Calculated properties

Formula, Symmetry, Method, Result, expt.
Mg2Cd2ZnS5, I-4m2, GGA-PBEsol, mean electron effective mass 0.19 m_e, -
ordered In0.75Ga0.25Te0.5Se0.5, Cm, PET-OMat-S+D3(BJ) (machine-learned potential), volume 31.3 Å³/atom, -
SrCu2Si2, Fmmm, LDA, volume 16.3 Å³/atom, SrCu2Si2 (I4/mmm): volume 17.64 Å³/atom (diffraction)
MgSc2Pd3, P4/mmm, GGA-PBEsol, "resistivity times mean free path, ρλ (along c) 7.543 10⁻¹⁶ Ω m²", -